DFT results

crystal, symmetry, expt., functional, remark, highest zone-center phonon [cm⁻¹]
Al(SO4)F, "Pna2_1, #33", -, HSE, without LO-TO splitting, 1357
α-MoCl3, C2/m, -, PBE+U+D3, without LO-TO splitting, 317
RbTaF6, "Fm-3m, #225", -, r²SCAN, without LO-TO splitting, 693
LiNiO2, "P2_1/c, #14", "LiNiO2 (R-3m): highest zone-centre phonon = 545 cm⁻¹ (powder, Raman scattering)", PBEsol+U, without LO-TO splitting, 585
CaBr2, "C2/c, #15", -, r²SCAN, without LO-TO splitting, 221
Sb4H3Cl9, "Pm, #6", -, r2SCAN+D4, without LO-TO splitting, 1920
CsSrTeCl, "P4/nmm, #129", -, r2SCAN+rVV10, without LO-TO splitting, 146
Li3BN2, C2/m, -, r²SCAN, without LO-TO splitting, 1726